First-principles data

Calculations on ZnO (zinc(II) oxide) in F-43m with r2SCAN meta-GGA yield a calculated Eg of 1.1 eV. When it is measured, the band gap is 3.27 eV (zinc blende).
Calculations on hcp Y in P63/mmc (-0.75% biaxial strain in the (11-20) plane) with DFT (PBE) yield a calculated Eg of 0.0 eV. Experimentally, unstrained Y (α, P63/mmc) has a band gap of 0 eV (a metal, no gap).
Calculations on rutile stannic oxide in P42/mnm (at p = 12 GPa) with revPBE+D3 yield a calculated Eg of 0.9 eV. Experimentally, SnO2 (P42/mnm) at ambient pressure has a band gap of 3.6 eV (300 K, optical).
With HSE06@PBE, we obtain for MgGeO2 in R-3m a calculated Eg of 1.9 eV.
With HSE06 hybrid DFT, we obtain for C (carbon) in R-3m (at p = 1 GPa) a calculated Eg of 0.0 eV. Measurements on C (diamond, Fd-3m) at ambient pressure find a band gap of 5.5 eV (bulk).
With PBE0, we obtain for AlSb in F-43m (+0.5% biaxial strain in the (001) plane) a calculated Eg of 2.4 eV. In the lab, unstrained AlSb (sphalerite, F-43m) shows a band gap of 1.6 eV (298 K).
With HSE06@PBE, we obtain for Be2SeS in P-4m2 (4:4 superlattice) a calculated Eg of 3.3 eV.
With r2SCAN+D3(BJ), we obtain for KCl (potassium chloride) (at p = 2 GPa) a calculated Eg of 6.2 eV. Experimentally, KCl (NaCl structure, Fm-3m) at ambient pressure has a band gap of 8.5 eV (approximate value).
Calculations on rock-salt strontia in Fm-3m with DFT-LDA yield a calculated Eg of 3.1 eV. When it is measured, the band gap is 5.7 eV.
Calculations on the tantalum niobium ruthenium antimonide TaNbRu2Sb2 in P-4m2 with DFT-LDA yield a calculated Eg of 0.3 eV.
With DFT (PBEsol), we obtain for hexagonal lanthanum(III) chloride (ε_biax = -3% in the (0001) plane) a calculated Eg of 4.1 eV. Experimentally, unstrained LaCl3 (P63/m) has an optical gap of 6.53 eV (10 K, luminescence excitation spectrum).
With GW (G₀W₀@PBE), we obtain for the indium scandium nitride InScN2 in P3m1 a calculated Eg of 2.2 eV.
With WC+SOC, we obtain for Pt in Fm-3m a calculated Eg of 0.0 eV. Experiment gives it a band gap of 0 eV (a metal, no gap).
Calculations on wurtzite AlN in P63mc with HSE06@PBE yield a calculated Eg of 5.5 eV. In the lab, AlN (P63mc) shows a band gap of 6.0 eV (hexagonal).
With HSE06@PBE, we obtain for the indium gallium nitride InGaN2 in R-3m ((0001) biaxial strain, ε∥ = -3%, ε⊥ = 0) a calculated Eg of 2.0 eV. Experiment gives In0.5Ga0.5N (alloy, wurtzite, P63mc) a band gap of 1.75 eV (film, 295 K, optical absorption).
With vdW-DF, we obtain for Ti2AlC MAX phase (ε_biax = -1% in the (0001) plane) a calculated Eg of 0.0 eV. When unstrained Ti2AlC (MAX phase, P63/mmc) is measured, the band gap is 0 eV (a metal, no gap).
With PBE0@PBE, we obtain for SrCP2 in R-3m a calculated Eg of 2.2 eV.
With GW (G₀W₀@PBE), we obtain for B1 barium sulphide (ε_biax = +2% in the (001) plane) a calculated Eg of 3.5 eV. When unstrained BaS (Fm-3m) is measured, the band gap is 4.0 eV.
With HSE06@PBE, we obtain for NaNCO in R3m (at p = 8 GPa) a calculated Eg of 6.2 eV.
With DFT-LDA, we obtain for NaInO2 in R-3m (+3.6% biaxial strain in the (0001) plane, other dimensions held) a calculated Eg of 1.7 eV. Measurements on NaInO2 (R-3m) find an optical gap of 3.85 eV (from a Tauc plot, at an unstated temperature, by diffuse reflectance, on a powder).
With HSE06 hybrid DFT, we obtain for 2H-copper gallium oxide in P63/mmc a calculated Eg of 2.4 eV. As measured, CuGaO2 (phase not stated) has an optical gap of 3.6 eV (direct absorption edge, at F and L points).
Calculations on the magnesium zinc selenide MgZnSe2 in R-3m (+1.12% shear deformation between [11-20] and [0001]) with GLLB-SC yield a calculated Eg of 1.2 eV.
Calculations on Ba2N (dibarium nitride) in R-3m (at p = 1 GPa) with DFT (PBEsol) yield a calculated Eg of 0.0 eV. Experiment gives Ba2N (R-3m) at ambient pressure a band gap of 0 eV (metallic, no gap).
With r2SCAN meta-GGA, we obtain for the hafnium niobium nitride HfNbN in P4/nmm a calculated Eg of 0.0 eV.